Calculated properties

When V2P (Pnma) is calculated with r²SCAN, the magnetization M is 0.0 μB/atom.

We ran r2SCAN+rVV10 on Ta2Ni3S8 (Pbam) and found that its magnetization M is 0.0 μB/atom.

When Ba₅Bi₂O₂ (No. 9) is calculated with r2SCAN+rVV10, the magnetization M is 0.0 μB/atom.

We ran r²SCAN on Ba₃Sc₂WO₉ (No. 164) and found that its magnetization M is 0.0 μB/atom.

We ran r²SCAN on LiGd₂RuO₆ (No. 14) and found that its magnetization M is 0.0 μB/atom.

When FeAu4 (I4/m) is calculated with r²SCAN, the magnetization M is 0.0 μB/atom. In experiments on FeAu4 (alloy, Fm-3m), the saturation moment per atom is 0.52 μB (saturation magnetisation at 5 K).

When CuNi4S8 (F-43m) is calculated with r²SCAN (remark: the magnetic order is undecided), the magnetization M is 0.0 μB/atom.

We ran r2SCAN+U on Fe₂O(SO₄)₂ (No. 12) and found that its magnetization M is 0.0 μB/atom.

When Ho₆YSe₈ (No. 225) is calculated with r2SCAN+rVV10 (remark: 4f moments left out), the magnetization M is 0.0 μB/atom.

We ran r²SCAN on AgAlCr₄Se₈ (No. 216) and found that its magnetization M is 0.9 μB/atom.

When PbHg₂O₄ (No. 55) is calculated with r²SCAN, the magnetization M is 0.0 μB/atom.

When SrCa2(PO4)2 (R-3m) is calculated with r²SCAN, the magnetization M is 0.0 μB/atom.

We ran r²SCAN on Ca5Au3 (I4/mcm) and found that its magnetization M is 0.0 μB/atom.

We ran r2SCAN+rVV10 on Cd₂GeSiAs₄ (No. 82) and found that its magnetization M is 0.0 μB/atom.

We ran r²SCAN on Sr₂CaAlO₄F (No. 69) and found that its magnetization M is 0.0 μB/atom.

We ran r2SCAN+rVV10 on Sr₂Zn₂GaSi (No. 69) and found that its magnetization M is 0.0 μB/atom.